Simulation summary

fluorite-type cobalt disilicide, -0.8% biaxial strain in the (001) plane
functional: GFN1-xTB (tight binding)
mean atomic volume: 13.6 Å³/atom
measured: unstrained CoSi2 (Fm-3m): volume 12.87 Å³/atom (diffraction)

orthorhombic ScTaO4 (scandium tantalate) (#36)
functional: SevenNet-l3i5 (machine-learned potential)
E_form: -3.07 eV atom⁻¹

monoclinic ordered Ga0.2Al0.8Sb (#8), +1.2% biaxial strain in the (100) plane
functional: DFT-LDA
m_h* (harmonic average over directions): 0.108 m_0

hexagonal Cu2InAlO5 (copper indium aluminum oxide) (#194)
functional: DFT (PBEsol)
density of states within about 0.4 eV of the Fermi energy: 0.564 states/eV per atom
spin polarization near the Fermi level: -40.82 %
maximum local spin moment: 0.572 μ_B